We ran rev-vdW-DF2 on SnTeSe [P2_1/m, #11] and found that its total magnetic moment per atom is 0.0 μB per atom.

Experiment gives Lu2O3 (I213) a volume of 14.02 Å³/atom (diffraction). When Lu2O3 [P42/nmc] is calculated with r2SCAN+rVV10, the volume per atom is 14 Å³ per atom.

When Ba2Bi2OSe4 [P212121] is calculated with r2SCAN meta-GGA, the total magnetic moment per atom is 0.0 μB per atom.

We ran r2SCAN meta-GGA on AlGa3O3 [C2/m, #12] and found that its volume per atom is 12 Å³ per atom.

In the lab, Bi (R-3m) shows a cohesive energy of 208 kJ/mol, or 2.16 eV per atom (enthalpy of atomization). In the lab, Bi (α, R-3m) shows a density of 9790 kg/m³ (293 K). We ran r2SCAN+rVV10 on elemental bismuth (Bi) [I4_1/amd, #141] (without spin polarization) and found that its mass density is 10.53 g cm⁻³, its atomisation energy per atom is 2.46 eV per atom and its density of states at the Fermi level is 0.522 per eV per atom.

When Sn3Co3As4 [C2, #5] is calculated with r2SCAN+rVV10, the mass density is 7.81 g cm⁻³, the energy above the convex hull of competing phases is 81 meV/atom, the atomisation energy per atom is 3.86 eV per atom and the density of states at the Fermi level is 0.28 per eV per atom.

We ran r2SCAN+rVV10 on Nb2SiO5 [C2/m, #12] and found that its E_f is -2.7 eV per atom.

When ZrAs2Se5 [P-1, #2] is calculated with r2SCAN+rVV10, the E_f is -0.7 eV per atom.

When NiTl2GeO5 [P2_1/m, #11] is calculated with r2SCAN+U, the energy above the convex hull of competing phases is 62 meV/atom.

We ran r2SCAN meta-GGA on PdRu3 [Cmcm, #63] and found that its volume per atom is 14 Å³ per atom.

We ran r2SCAN meta-GGA on MgCu4O3 [Immm, #71] and found that its highest magnetic moment on any atom is 0.27 μB, its net magnetization is 0.00 T, its Fermi-level spin polarization magnitude is 0.00 % and its E(lowest non-FM order) − E(FM) is -7 meV per magnetic atom.

We ran r2SCAN meta-GGA on WTiInN2 [P3m1, #156] and found that its E_f is -0.6 eV per atom.

When CuPd3Ni4 [P4/mmm, #123] (double counting: fixed, bands: pbesol, kelvin: 600) is calculated with PBEsol+DMFT at 600 K with a fixed double counting, the DMFT magnetic-ion character of the band-edge states (lesser of the two edge values, 0 if there is no gap or a broad band defines it) is 0.00 %.

When V2Nb28Si5 [C2/m, #12] (without spin polarization) is calculated with r2SCAN meta-GGA, the mass density is 7.87 g cm⁻³, the atomisation energy per atom is 6.30 eV per atom and the density of states at the Fermi level is 0.976 per eV per atom.

We ran r2SCAN+rVV10 on Ge3S5 [Cmcm] and found that its volume per atom is 25 Å³ per atom.

When ZrCr2Se5 [Cmc2_1, #36] is calculated with r2SCAN+rVV10, the calculated band gap is 0.3 eV.